compound; space group; method; result; observed
Bi2AuLu3Tm3; P-62m, #189; r2SCAN; "shear modulus 32.5 GPa; Young's modulus 83.9 GPa"; -
CaLaCrO4; Aem2; r2SCAN; volume 13 Å³/atom; -
AgSbI6; P-31c, #163; HSE06; computed band gap 0.0 eV; -
CaZn2F6; P63/mcm; r2SCAN; volume 13 Å³/atom; -
Ca2In; Pnma; r2SCAN; volume 32 Å³/atom; volume = 32.53 Å³/atom (diffraction)
ScMgAg; P4/mmm; r2SCAN; formation energy -0.2 eV/atom; -
Al2ScP3; Cmc21, #36; r²SCANh; "computed least direct gap 2.37 eV; density 2.40 g/cm³; energy above competing phases 213 meV/atom"; -
Cu3Ce3Sb4; I-43d, #220; r²SCAN+rVV10; computed band gap 0.2 eV; -